1. Hg₃VO₄ in P3̄: r²SCAN+U calculated Eg 3.25 eV
2. ScTa₃O₆ in P6₃/mcm: HSE06 calculated Eg 1.75 eV
3. CuPt₃O₄ in Cmmm: r²SCAN+rVV10 calculated Eg 0.00 eV
4. TiNb₃Te₃I₅ in R3m: HSE06 calculated Eg 1.11 eV
5. LaNb₂O₆ in Pnma: r2SCAN calculated Eg 0.00 eV
6. SrBi₂O₄ in R3̄m: HSE06+D3 calculated Eg 3.17 eV
7. MgHg3As16 in P21: HSE06 calculated Eg 0.97 eV
8. Al₂H₃F₃ in R32: DD-r²SCANH calculated Eg 7.81 eV
9. ZnSiAs₂ in P4̄m2: HSE06 calculated Eg 0.86 eV; vs measured: ZnSiAs2 (I-42d): band gap 1.7 eV
10. AgAlSe2 in Pna21: HSE06 calculated Eg 2.47 eV; vs measured: AgAlSe2 (chalcopyrite, I-42d): band gap 2.55 eV
11. Cs₂MgHgCdTe₄ in I222: HSE06 calculated Eg 2.35 eV
12. CuAuSc₂S₄ in Pmc2₁: r²SCANh calculated Eg 2.18 eV
13. Rb₆SrF₈ in Fm3̄m: r2SCAN calculated Eg 6.29 eV
14. Rb₄NbInP₄ in I222: r2SCAN calculated Eg 1.15 eV
15. IrP₂ in Fdd2: r2SCAN calculated Eg 0.61 eV; vs measured: IrP2 (arsenopyrite, P21/c): optical gap 1.1 eV (single crystal, 295 K, contains 0.24 wt% Sn and 0.006 wt% Cu, optical absorption)
16. Na₄Ag₂O in P4/nmm: r2SCAN calculated Eg 0.00 eV
17. BeAl₂GeN₄ in I4̄2m: HSE06 calculated Eg 4.52 eV
18. AlBO₃ in Cc: DD-RSH-CAM calculated Eg 10.14 eV
19. Li₃MgV₄Co₅Ge₅ in Imm2: HSE06 calculated Eg 0.97 eV
20. RbAgHgTe2 in Pnma: HSE06+D3 calculated Eg 0.70 eV
21. BaCu₂SnSe₄ in Ama2: HSE06 calculated Eg 1.57 eV; vs measured: band gap 1.8 eV
22. HgCdAsP₃ in C2: HSE06 calculated Eg 0.95 eV
23. GeSi₅ in I4̄m2: QSGW calculated Eg 1.41 eV
24. cuprite Cu₂O: HSE06 calculated Eg 2.06 eV; vs measured: band gap 2.1 eV (direct)